First-principles data

Q: What does PBEsol give for KInS2 [R-3m]?
A: The calculated smallest direct gap is 2.127 eV.

Q: What does HSE06 give for AlSiGeTaO8 [I-4m2]?
A: The calculated smallest direct gap is 5.893 eV.

Task: estimate the HSE06@PBE result for ordered ZnSe0.5Te0.5 [P3m1] ([11-20], [1-100] shear strain component = +4.5%).
Answer: calculated smallest direct gap 1.075 eV
Measurements on unstrained ZnSe0.5Te0.5 (alloy, F-43m) find a band gap of 2.3 eV.

Task: estimate the HSE06@PBE result for ordered Ga0.5Al0.5N [P3m1] ((0001) in-plane biaxial strain of -0.5%).
Answer: calculated smallest direct gap 4.232 eV

Q: What does HSE06@PBE give for high quartz (SiO2) ((0001) in-plane biaxial strain of -2%)?
A: The calculated smallest direct gap is 7.492 eV.
When unstrained SiO2 (P42/mnm) is measured, the optical gap is 8.75 eV (single crystal, 290 K, optical absorption threshold).

Task: estimate the GW (G₀W₀@PBE) result for ScAl3O6 [R3].
Answer: calculated smallest direct gap 7.994 eV

Task: estimate the PBEsol result for h-BN [P63/mmc] ((0001) in-plane biaxial strain of -1.5%).
Answer: calculated smallest direct gap 3.608 eV
As measured, BN (hexagonal (h-BN), P63/mmc) has a smallest direct gap of 6.45 eV (film, doped, 300 K, photocurrent excitation spectroscopy).

Task: estimate the PBEsol result for ordered In0.5Ga0.5P0.5As0.5 [Cm].
Answer: calculated smallest direct gap 0.378 eV

Q: What does GW (G₀W₀@PBE) give for ordered BaZr0.5Ti0.5O3 [Fm-3m] (5 GPa)?
A: The calculated smallest direct gap is 3.779 eV.

Q: What does PBEsol+D3(BJ) give for ordered GaSe0.5S0.5 [P63mc] (-1.5% biaxial (0001) strain at constant perpendicular cell length)?
A: The calculated smallest direct gap is 1.498 eV.

Task: estimate the PBEsol result for WO3 [Cmcm] ((010) in-plane biaxial strain of +2.4%).
Answer: calculated smallest direct gap 1.180 eV
Experimentally, unstrained WO3 (P21/c) has a smallest direct gap of 3.5 eV (direct optical gap, photoelectrochemical).

Task: estimate the revPBE result for ordered Ga0.875Al0.125N [Cm].
Answer: calculated smallest direct gap 2.073 eV

Q: What does PBE0@PBE give for SnGeO2 [P4/nmm] (+1% uniaxial strain along [110])?
A: The calculated smallest direct gap is 3.279 eV.

Q: What does PBEsol+D3(BJ) give for Ga3Al3P4As2 [Pmm2]?
A: The calculated smallest direct gap is 1.447 eV.

Task: estimate the PBE+D3(BJ) result for GaAl2As3 [I-4m2] (+2% uniaxial strain along [001]).
Answer: calculated smallest direct gap 1.209 eV

Task: estimate the r2SCAN result for HfSiO4 [P-6m2].
Answer: calculated smallest direct gap 5.345 eV